We ran DFT-r2SCAN on Sr2Rh2Ir3B4 (F222) and found that its average volume per atom is 14.4 Å³ per atom.

We ran r2SCAN+rVV10 on CdSnF4 (Pc) and found that its E_f is -2.48 eV per atom.

In the lab, Li3AlP2 (Cmce) shows a band gap of 2.45 eV (powder, UV-Vis reflectance). We ran r2SCAN+rVV10 on Li3AlP2 (P-4m2) and found that its calculated energy band gap is 1.65 eV.

We ran r2SCAN+rVV10 on NaLi2NiGe3 (Cmcm) and found that its calculated density is 3.98 g/cm3, its energy above the convex hull of competing phases is 62 meV atom⁻¹, its cohesive energy of the solid is 3.31 eV per atom and its density of states at the Fermi energy is 0.24 per eV per atom.

When LaGa2Al2 (I4/mmm) is calculated with phonons alone in PBEsol, at 300 K, the electron λ_mfp(300 K) is 7.6 nm.

When Ga9As7S2Cl2 (Pmn2_1) is calculated with DFT-HSE06, the calculated lowest direct bandgap is 1.39 eV.

When KC2O3F3 (Cm) is calculated with DFT-HSE06, the calculated lowest direct bandgap is 7.91 eV.

We ran DFT-HSE06 on BaSn(BO3)2 (P312) and found that its calculated lowest direct bandgap is 4.83 eV.

When Li2PbSe2 (P-3m1) is calculated with perturbation theory for the dielectric response (r2SCAN), the electronic dielectric constant used for the polaron calculation is 7.15.

When Ba(N3)2 (I422) is calculated with DFT-r2SCAN, the net spin moment is 0.00 Bohr magnetons per atom.

When TiTaH3 (Pmm2) is calculated with DFT-PBEsol, the lowest zone-center optical phonon frequency is 195 1/cm, the highest Γ-point phonon frequency without LO–TO splitting is 1541 1/cm and the frequency of H vibrating in phase with its periodic images is 1304 1/cm.

When Rb2(N3)Cl (C2/m) is calculated with r2SCAN+rVV10, the elastic shear modulus is 5.8 GPa and the tensile modulus is 15.6 GPa.

When LiOsP (P4/nmm) is calculated with time-dependent LDA, the energy loss at the strongest EEL peak by time-dependent density functional theory is 21.6 eV.

When Sr2Cu2Ga (R-3m) is calculated with DFT-PBEsol, the ωln is 9.2 meV and the λ × mean-squared phonon energy is 44 meV².

When Be2ThSe4 (Cccm) is calculated with DFT-r2SCAN, the calculated density is 6.17 g/cm3, the energy above the convex hull of competing phases is 101 meV atom⁻¹ and the cohesive energy of the solid is 4.68 eV per atom.

When Na2CdGeO4 (Pmn21) is calculated with DFT-r2SCAN, the E_f is -1.77 eV per atom.

Measurements on MgTe (hexagonal, P63mc) find a density of 3.86 g/cm³. Measurements on MgTe (phase not stated) find a cohesive energy of 571 kJ/mol (heats of formation). When B8 MgTe is calculated with r2SCAN+rVV10, the calculated density is 4.85 g/cm3 and the cohesive energy of the solid is 3.17 eV per atom.

We ran r2SCAN+rVV10 on TlPt2S3 (P-3m1) (remark: without LO-TO splitting) and found that its top zone-centre optical mode is 356 1/cm.

When BiSbSe2S (Pnma) is calculated with r2SCAN+rVV10, the static dielectric constant ε0 is 64.6.

We ran DFT-r2SCAN on ThC2 (I4/mmm) and found that its smallest eigenvalue of the plasma frequency tensor is 6.30 eV, its solar absorptance of a flat surface is 20 %, its plasmonic FOM (−Re ε/Im ε) at 633 nm is 6.49, its reflectance at 633 nm is 91 % and its daylight transmittance at a film thickness of 10 nm is 76 %.

When CaPt2Ga2 (I4/mmm) is calculated with DFT-r2SCAN, the solar absorptance of a flat surface is 30 %, the plasmonic FOM (−Re ε/Im ε) at 633 nm is 1.13, the reflectance at 633 nm is 73 % and the daylight transmittance at a film thickness of 10 nm is 40 %.

We ran DFT-r2SCAN on Cs2Te4O9 (R3m) and found that its average volume per atom is 19.8 Å³ per atom.

When ScCl3 (R-3) is calculated with r2SCAN+rVV10 with independent particles and HSE06's gap, where absorption reaches 1 per μm (remark: by direct transitions alone, 0.20 eV above the indirect gap), the photon energy at which the absorption coefficient reaches 1 μm⁻¹ is 5.37 eV.

We ran r2SCAN+rVV10 on KBaBi (P6_3/mmc) and found that its average volume per atom is 40.0 Å³ per atom.